compound, symmetry, case, method, remark, result, observed
FeCr3Mo2, R-3m, -, SCAN, -, atomic volume 12.4 Å³ per atom, -
W2ZrS5Se, Cm, (001)-plane biaxial strain: +1.5%, rVV10, -, atomic volume 21.2 Å³ per atom, -
ZrHfO4, P-4m2, superlattice with 1/1 periodicity, PET-OMAD-S (machine-learned potential), -, atomic volume 11.0 Å³ per atom, -
GaZn2AgTe4, I-42m, -, PBEsol, -, calculated E_g 0.73 eV, -
K4Cu4Se3S, Imm2, -, HSE06, -, maximum zone-centre phonon frequency ω_max of the modelled cell 267.1 1/cm; mixing energy relative to KCuSe and KCuS in the P63/mmc structure 3.793 meV/atom, -
Ti4AuC2Sb, P-6m2, -, HSE06, -, D(E) averaged from about 0.2 eV below to about 0.2 eV above E_F 0.426 states/eV per atom, -
rock-salt LaO, Fm-3m, (001)-plane biaxial strain: +3%, PBEsol, -, (ρλ)_ab 9.067 10⁻¹⁶ Ω m²; ρλ product along [001] 8.427 10⁻¹⁶ Ω m²; elastic strain energy 25.45 meV/atom; average in-plane stress (tensile positive) 7.664 GPa, -
SiSeS, I212121, -, r²SCAN, -, incompressibility 27 GPa, -
kesterite ZnAg2GeSe4, -, -, HSE06, -, calculated minimum direct band gap 1.256 eV, -
In2NiZr6, P-62m, -, r²SCAN, -, atomic volume 21.6 Å³ per atom, -
Pt5Al, P4/mmm, -, LAK, -, formation energy -0.43 eV per atom, -
Zn3In2Ca, P4/mmm, -, r²SCAN, -, maximum zone-centre phonon frequency ω_max of the modelled cell 184.5 1/cm, -
Cd2MgS3, Immm, -, r²SCAN, -, Voigt–Reuss–Hill shear modulus 42.72 GPa; E_VRH 109.2 GPa; Poisson's ratio (Hill) 0.279; longitudinal wave velocity of the polycrystalline aggregate 5.330 km/s; transverse wave speed c_T in a polycrystalline solid 2.952 km/s, -
La3AuZn2, P4/mmm, -, r²SCAN, -, a-axis lattice constant 3.781 angstrom; unit cell dimension c 11.15 angstrom; crystallographic density D_x 7.754 g cm⁻³; average nearest-neighbor distance 3.238 angstrom, -
ZnCdMg2Te4, Cm, -, r²SCAN, -, atomic volume 32.8 Å³ per atom, -
BaAs3, C2/m, -, r²SCAN, -, lowest optical-branch frequency at the BZ center (negative for an imaginary mode) 42.83 1/cm, -
V3Ta2TiN6, P3m1, same cell size and shape as TiTa2Nb3N6, PBEsol, -, D(E) averaged from about 0.4 eV below to about 0.4 eV above E_F 0.364 states/eV per atom; degree of spin polarisation around E_F -8.34 %; largest local magnetic moment (spin contribution) 0.390 μB, -
GaAu2Sb, R-3m, -, PBEsol, -, atomic volume 20.3 Å³ per atom, -
TiMoP, Pmmn, -, PBEsol, -, formation energy -0.82 eV per atom, -
D019 GaFe3, -, -, PBEsol, -, atomic volume 11.5 Å³ per atom, GaFe3 (Pm-3m): volume = 12.67 Å³/atom (diffraction)
LaRhAsF, P4/nmm, -, vdW-DF3-opt2, doubtful: it includes the strain energy of another functional's geometry, formation energy -2.08 eV per atom, -
SrGeSb2O8, C2/m, -, HSE06, -, atomic volume 14.6 Å³ per atom, -
Ga2CuAgTeS3, Cm, -, PET-MAD-S 1.6+D3(BJ) (machine-learned potential), -, atomic volume 21.5 Å³ per atom, -
HfGa2MgO6, R3, under uniaxial strain of -2.4% in the [11-20] direction, AM05, -, calculated minimum direct band gap 3.642 eV, -
AgKBr2, P4/nmm, -, MACE-MPA-0+D3(BJ) (machine-learned potential), -, atomic volume 32.5 Å³ per atom, -
SnGeSi4, P3m1, -, r²SCAN, -, elastic stiffness c33 173.3 GPa; elastic stiffness c44 48.24 GPa; Poisson's ratio (Hill) 0.231; empirical Vickers hardness estimate 7.764 GPa; longitudinal wave velocity of the polycrystalline aggregate 6.308 km/s; transverse wave speed c_T in a polycrystalline solid 3.733 km/s, -
HfK2Br6, C2/m, -, GAM, -, atomic volume 35.5 Å³ per atom, -
Cd3MgS3Se, Cm, -, HSE06, -, calculated E_g 2.30 eV, -
Mn2Al3, I4/mmm, -, N12, -, net spin moment 0.52 μB per atom, -
CuMn4Zr, F-43m, -, LDA, doubtful: it includes the strain energy of another functional's geometry, formation energy 0.01 eV per atom, -
Na2AsPS4, P1, -, r²SCAN, -, maximum first-shell As–neighbour separation r_max 2.356 angstrom, -
Cs2KRbO4Cl2, Cm, -, r2SCAN+D4, "doubtful: the average over energy may be far from the value at the Fermi level itself, and can even change the other way", D(E) averaged from about 0.4 eV below to about 0.4 eV above E_F 1.046 states/eV per atom, -